Computed values

According to HSE06 hybrid DFT, YCdSi (space group P-62m) (on the lattice of YAgSi) has a density of states within about 0.2 eV of the Fermi energy of 0.625 states/eV per atom. At the PET-OMAD-S (machine-learned potential) level, Ag5In (space group P-62m) shows a lowest Γ-point phonon frequency excluding acoustic modes (imaginary reported as negative) of 73.12 1/cm. At the r2SCAN meta-GGA level, WFe3Si2 (space group P4/mmm) shows a density of states within about 0.4 eV of the Fermi energy of 0.487 states/eV per atom. According to r2SCAN+SOC, BaCaTiSe4 (space group P4/nbm) has a V/N of 35 A^3/atom. According to HSE06 hybrid DFT, scheelite CaWO4 (biaxially strained by +1.5% in the (001) plane, cell otherwise fixed) has a calculated band gap of 5.7 eV. According to r2SCAN+D3(BJ), Nb3ZrS5Te3 (space group P3m1) (remark: without LO-TO splitting) has a highest optical phonon frequency at Γ of 371 1/cm. According to GGA-PBEsol, TbCo2B2 (space group I4/mmm) (remark: not the ground state) has a density ρ of 8.787 g/cm^3, an average nearest-neighbor distance of 2.156 Å, a unit-cell edge length a of 3.503 Å, a c of 9.193 Å and an average distance from the Co site to its 4 nearest neighbors of 1.990 Å. As measured, it has a = 3.557, c = 9.419 Å. According to HSE06 hybrid DFT, Ni2Co3 (space group I4/mmm) has a magnetization M of 1.4 μB/atom. In the lab, Co0.6Ni0.4 (alloy, Fm-3m) shows a saturation moment per atom of 1.33 μB. According to rVV10, V2ZrS5Te (space group P3m1) has a lowest Γ-point phonon frequency excluding acoustic modes (imaginary reported as negative) of 17.49 1/cm. At the PET-MAD-S 1.6 (machine-learned potential) level, CsInSe2 (space group C2/c) shows a formation enthalpy of -1.1 eV atom⁻¹. According to r2SCAN meta-GGA, ordered AgCl0.75Br0.25 (space group I-42m) has a hole effective mass mh* harmonically averaged over directions of 0.851 m_0. According to EAM (force field), Ag9Au (space group P4/mmm) has a compression modulus of 107 GPa.